First-principles data

CsRb2MnF6 in P-1 by r2SCAN => magnetization M 0.40 Bohr magnetons per atom
η2-AlCu in C2/m, started as C2/m by PBE+D3 (remark: doubtful: it includes the strain energy of another functional's geometry) => structural energy difference relative to the P-1 form 1.22 meV/atom
Na6AsPSe8 in P-4, biaxially strained by +1.5% in the (001) plane by HSE06@PBE => calculated E_gap 1.54 eV
Li6WO6 in R-3 by PET-MAD-S 1.6 (machine-learned potential) => average volume per atom 9.7 A^3/atom
Hg2SSe in P3m1, biaxially strained by +1.2% in the (0001) plane by MACE-MPA-0 (machine-learned potential) => lowest ω_opt(Γ) (< 0 if imaginary) 24.14 cm-1
W3HfS4Se4 in P-6m2 by PBE+D3(BJ) => near-Fermi-level density of states (DOS, window half-width ≈ 0.4 eV) 0.181 states/eV per atom
thortveitite-type In2Ge2O7 in C2/m, -1% uniaxial strain along [001] by PET-OMAD-S (machine-learned potential) => average volume per atom 13.0 A^3/atom [measured: unstrained In2Ge2O7 (C2/m): volume 12.73 Å³/atom (300 K, diffraction)]
SnC in P6_3/mmc by LDA => average volume per atom 19.5 A^3/atom